Simulation summary

| Crystal | Space group | Case | Method | Remark | Result | observed |
|---|---|---|---|---|---|---|
| SnCd4Se4Te | R3m, #160 | - | r2SCAN+rVV10 | - | lowest optical phonon at the zone centre (negative if imaginary) 39.00 cm⁻¹ | - |
| La4N2O3 | C2/m, #12 | - | PET-OMat-S+D3(BJ) (machine-learned potential) | without LO-TO splitting | top optical phonon 578 cm-1 | - |
| Ti3AlN4 | Pm-3m, #221 | - | HSE06 | - | calculated band gap 0.0 eV | - |
| Ti2PtIrCu2Al2 | P-4m2, #115 | - | SCAN | doubtful: the average over energy may be far from the value at the Fermi level itself, and can even change the other way | density of states within about 0.2 eV of the Fermi level 0.583 states/eV per atom | - |
| Hf2SiGeO8 | I-4m2, #119 | - | r2SCAN | - | mean electronic relative permittivity 3.836; long-wavelength refractive index (mean over directions) 1.959; birefringence (extraordinary less ordinary index) 0.078 | - |
| NiGa2S4 | I-4, #82 | - | r2SCAN | - | largest spin moment on one atom 1.327 μB | - |
| α-Sn | Fd-3m | +2.4% biaxial strain in the (001) plane, other dimensions held | TM | - | calculated band gap 0.0 eV | unstrained Sn (α, Fd-3m): band gap = 0.0 eV (300 K) |
| VMo | P4/nmm | - | r2SCAN | - | resistivity times mean free path, ρλ (in the basal plane) 6.243 10⁻¹⁶ Ω m²; resistivity times mean free path, ρλ (along c) 7.069 10⁻¹⁶ Ω m² | - |
| Cd2MnSe3 | P63mc, #186 | - | r2SCAN | not the ground state | hole mass (harmonic mean over directions) 0.303 m_e; largest spin moment on one atom 4.512 μB | - |
| monoclinic Cu2GeS3 | Cc, #9 | - | M06-SX | - | calculated band gap 1.6 eV | band gap = 1.65 eV (powder, 295 K, quantum-efficiency edge) |
| MgCd5S6 | P3m1, #156 | - | GLLB-SC | - | calculated smallest direct gap 2.686 eV | - |
| GaSbNAs | Pmn21, #31 | - | PBEsol | - | energy of formation 0.2 eV/atom | - |
| KTlGeCl5Br | Imm2 | on the lattice of RbTlGeCl5Br | DD-RSH-CAM | - | calculated band gap 4.1 eV | - |
| SnGe3Si6 | R3m, #160 | +2.4% biaxial strain in the (0001) plane, other dimensions held | MACE-MPA-0 (machine-learned potential) | without LO-TO splitting | top optical phonon 389 cm-1 | - |
| Si7C | P-4m2, #115 | +1% biaxial strain in the (001) plane | MS1 | - | volume 18 Å³/atom | - |
| SrAuZn2Sn | I4mm, #107 | - | HSE06 | - | calculated band gap 0.0 eV | - |
| PbSi4C5 | P3m1, #156 | - | PET-MAD-S 1.6 (machine-learned potential) | - | elastic constant C44 106.4 GPa; Poisson's ratio (Hill average) 0.208; longitudinal speed of sound in a polycrystal 8.192 km/s; transverse speed of sound in a polycrystal 4.973 km/s; elastic Debye temperature 717.5 K | - |
| AlBN2 | R3m, #160 | +1.5% uniaxial strain along [0001] | mBJ | - | calculated band gap 4.4 eV | - |
| NaScAg2Cl6 | R3, #146 | +1.5% biaxial strain in the (0001) plane | r2SCAN | - | energy relative to the unstrained cell 1.568 meV/atom; mean in-plane stress, positive in tension 0.705 GPa | - |
| Al2CTe | I-42d, #122 | - | mTASK | - | hole mass (harmonic mean over directions) 0.442 m_e | - |
| CdHgS2 | P-4m2, #115 | at 4 GPa | GLLB-SC | - | calculated band gap 1.1 eV | - |
| RuNiIr | I4mm, #107 | on the lattice of RuNiCu | r2SCAN | - | density of states within about 0.2 eV of the Fermi level 1.192 states/eV per atom; mean Fermi velocity 4.127 10⁵ m/s; Drude plasma energy (mean over directions) 7.688 eV; Drude plasma energy (in the basal plane) 8.017 eV; Drude plasma energy (along c) 6.984 eV; resistivity times mean free path, ρλ (mean over directions) 4.411 10⁻¹⁶ Ω m² | - |
| InGaY2N4 | R3m, #160 | - | HISS | - | calculated band gap 2.3 eV | - |
| Zn5S2SeTe2 | Cm, #8 | +2% biaxial strain in the (001) plane, other dimensions held | r2SCAN | - | lowest optical phonon at the zone centre (negative if imaginary) 54.68 cm⁻¹ | - |